crystal & space group & theory & remark & enthalpy of formation [eV per atom] & experimental value \\
\hline
Ni$_{2}$CuAl & Pmmm & PBEsol & - & -0.4 & Ni2CuAl (alloy, Pm-3m): formation enthalpy = -155.6 kJ/mol (high-temperature direct reaction calorimetry) \\
C40 chromium disilicide & P6$_{2}$22 & AM05 & doubtful: it includes the strain energy of another functional's geometry & -0.5 & formation enthalpy = -77.3 kJ/mol (298 K) \\
Co$_{7}$Cu & Fm-3m & HSE06 & - & -0.1 & - \\
SiSSe & I2$_{1}$2$_{1}$2$_{1}$ & PBEsol & - & -0.5 & - \\
AgInS2 & Pmn21 & r2SCAN+D3(BJ)-ATM & - & -0.5 & - \\
Sc2Cd & P63/mmc & r2SCAN & - & -0.3 & - \\
CuAu-type copper indium selenide & - & rMS-RPBEl & - & -0.3 & CuInSe2 (I-42d): formation enthalpy = -200 kJ/mol \\
NiCuTe & F-43m & RPA@r2SCAN & - & -0.1 & - \\
IrNi$_{4}$Zn$_{5}$ & P4/mmm & TM & doubtful: it includes the strain energy of another functional's geometry & -0.3 & - \\
Zr$_{3}$O & P6$_{3}$22 & LDA & doubtful: it includes the strain energy of another functional's geometry & -1.6 & - \\
TaZnGa$_{2}$ & P4/mmm & rev-vdW-DF2 & - & -0.1 & - \\
CaAgSi$_{3}$ & I4mm & r2SCAN+SOC & - & -0.1 & - \\